DFT results

PbTi3O7 (space group P21/m), V substituting for Ti (site 3 of 3), 1 in 12 by r²SCAN+rVV10 => net magnetic moment of the simulation cell (spin only) 1 Bohr magnetons
YAB (Al3YB4O12) (space group R32, No. 155), In-for-B substitution (site 1 of 2), 1 in every 8 substituted by r²SCAN => calculated maximum gap around the Fermi energy 4.991 eV, calculated energy of the lowest unoccupied state relative to the highest occupied state 4.991 eV [experiment: undoped Al3YB4O12 (R32): optical gap 7.5 eV (ultraviolet transmission cutoff)]
YAgSnTe3 (space group P21/m), (110) surface, 7.6 Å film by PET-OMAD-S (machine-learned potential) => surface energy σ 0.37 J m-2
AlCu3Ni (space group R3m, No. 160) by GGA-PBEsol => ΔE_f 0.00 eV atom⁻¹
Sn2Hg2Cu4SeSTe6 (space group Cm, No. 8) by HSE (remark: doubtful: it includes the strain energy of another functional's geometry) => ΔE_f -0.29 eV atom⁻¹
PbMg2S3 (space group P-3m1, No. 164), (11-20) surface, 9.5 Å slab by HSE => calculated smallest valence-to-conduction band gap at the same k-point 1.508 eV
Sn2Ru (space group I4/mcm, No. 140), Au-for-Sn substitution, 1 in every 16 substituted by r²SCAN+SOC => density of states within about 0.4 eV of the Fermi energy 0.615 states/eV per atom
Ta2SrO6 (space group P-31m, No. 162), (11-20) surface, 5.3 Å slab by HISS => IP 8.37 eV
SnZnCu2S4 (space group I-42m, No. 121), Na-for-Cu substitution, 1 in every 8 substituted by HSE => calculated maximum gap around the Fermi energy 1.241 eV, calculated energy of the lowest unoccupied state relative to the highest occupied state 1.241 eV
Zr3Pd4Ge2Si2 (space group C2/m), neutral Pd-on-Ge antisite, 33-atom cell by GGA-PBEsol => density of states within about 0.4 eV of the Fermi energy 0.452 states/eV per atom
PtPdTi10 (space group C2/m, No. 12) by rev-vdW-DF2 (remark: doubtful: it includes the strain energy of another functional's geometry) => Ti5Pd–Ti5Pt mixing energy (Cmmm endmembers as reference) -2.028 meV atom⁻¹
Y3Bi2S (space group P-3m1), P substituting for Bi, 1 in 8 by r²SCAN => a-axis length 4.256 Å, cell length c 10.40 Å, avg. dopant–NN distance (6 neighbors) 2.878 Å, ΔV_atom/V_atom -2.352 %